DFT results

| Crystal | Space group | Case | Theory | Remark | Result | measured |
|---|---|---|---|---|---|---|
| Ni₃In₂Bi | P6̄m2 | - | DFT-PBEsol | - | formation energy per atom -0.12 eV/atom | - |
| LaMgGa₂Al | I4̄m2 | - | DFT-PBEsol | - | formation energy per atom -0.50 eV/atom | - |
| Al5As2Sb3 | I-4m2 | on the lattice of Ga5As2Sb3 | revTPSS | - | theoretical energy gap 1.04 eV | - |
| InGaAl₂N₄ | Pmm2 | - | DFT-r2SCAN | - | min. optical phonon freq. at Γ (imag. as negative) 123.6 cm⁻¹; lattice thermal conductivity at 300 K, averaged over x, y and z 85.75 W/m-K; orientation-averaged phonon thermal conductivity at 300 K for isotopically pure material 87.53 W/m-K | - |
| In2AlGaP3As | Cm | +0.5% biaxial strain in the (010) plane | GFN1-xTB (tight binding) | - | volume per atom 24.0 A^3/atom | - |
| GaAl₃AsP₂Sb | Cm | - | DFT (LDA) | - | me* 0.19 m₀ | - |
| MgCd₂Hg₂S₅ | R3m | - | DFT-r2SCAN | - | crystal density 5.365 g/cc; average nearest-neighbour interatomic distance 2.521 Å; length of lattice vector a 4.144 Å; unit-cell edge length c 50.60 Å; average distance from the S site to its 4 nearest neighbors 2.536 Å | - |
| Na₂SrSiO₄ | I4̄2m | - | SOGGA11 | doubtful: it relaxed to a cell whose proportions differ from the given one's by over 8% | elastic Debye temperature θD 333.5 K | - |
| V4Se4Br3Cl | Cm | - | r²SCAN+D3(BJ) | - | volume per atom 22.6 A^3/atom | - |
| Rb₂Sb₂STeSe₂ | P1 | - | DFT-r2SCAN | - | volume per atom 38.0 A^3/atom | - |
| V₂O₅ | P1̄ | +2% uniaxial strain along [100], other dimensions held | PET-OMat-S+D3(BJ) (machine-learned potential) | without LO-TO splitting | highest phonon wavenumber at q = 0 (without LO–TO splitting) 986 cm⁻¹ | unstrained V2O5 (layered V2O5 (PDF 41-1426), Pmmn): highest zone-centre phonon = 996 cm⁻¹ (powder, operando Raman spectroscopy) |
| CsKH2 | R3m | - | B3LYP | - | theoretical energy gap 4.12 eV | - |